Lattice constant c: calculated and measured

CaRh2Si2 (I4/mmm). Calculations give 10 Å with r²SCAN and 9.958 Å with PBEsol. Experiment gives 9.984 Å (powder X-ray diffraction) and 9.984 Å (293 K, powder XRD).

calcite-type VBO3. Calculations give 14.66 Å with PBE, 14.57 Å with PBE0, 14.38 Å with PBEsol, 14.57 Å with HSE06 and 14.53 Å with r²SCAN. In the lab it is 14.32 Å (diffraction).

Ba3Sc2Cu2O5S2 (I4/mmm). Calculations give 27.25 Å with r²SCAN and 27.28 Å with HSE06. In the lab it is 27.124 Å (synchrotron powder XRD) and 27.136 Å (powder XRD).

β-MgCl2 (P-3m1). Calculations give 5.796 Å with r²SCAN+D3(BJ), 5.786 Å with rVV10, 5.848 Å with PBE+D3(BJ) and 5.804 Å with rev-vdW-DF2. Measurements give 5.927 Å (diffraction).

HfCo3B2 (R-3m). Calculations give 9.04 Å with PBE. Experiment gives 9.114 Å (polycrystal, powder XRD).

AsI3 (R-3). Calculations give 20.98 Å with r²SCAN+D4, 23.11 Å with HSE06, 23.39 Å with PBE0, 20.66 Å with r²SCAN+D3(BJ) and 21.81 Å with r²SCAN. Experiment gives 21.38 Å (DO5), 21.415 Å (rhombohedral molecular, 300 K, hexagonal setting, synchrotron powder XRD), 21.449 Å (D0_5, trigonal) and 21.36 Å (trigonal, D0_5 type).

ZrVGe (I4/mmm). Calculations give 14.52 Å with r²SCAN. Measurements give 14.488 Å (powder X-ray diffraction).

Nb3Au2 (I4/mmm). Calculations give 15.29 Å with r²SCAN and 15.15 Å with PBEsol. Measurements give 15.18 Å (diffraction).

CaCu5-type GdCo5. Calculations give 3.954 Å with PBE and 3.907 Å with PBEsol. Measurements give 3.989 Å (D2d), 3.972 Å (CaCu5 type) and 3.971 Å.

TlBiS2 (R-3m). Calculations give 21.3 Å with LDA, 22.34 Å with PBE0, 22.33 Å with PBE, 22.3 Å with HSE06 and 21.71 Å with PBEsol. Experiment gives 21.9 Å (x-ray diffraction), 21.93 Å (X-ray diffraction) and 21.872 Å (X-ray diffraction).

chalcopyrite MgSiP2 (I-42d). Calculations give 10.09 Å with HSEsol, 10.08 Å with PBEsol, 10.17 Å with HSE06, 10.25 Å with PBE and 10.18 Å with r²SCAN. Measurements give 10.114 Å (chalcopyrite, 298 K).

RbErO2 (R-3m). Calculations give 19.23 Å with PBEsol. Measurements give 19.4 Å (α-NaFeO2 type).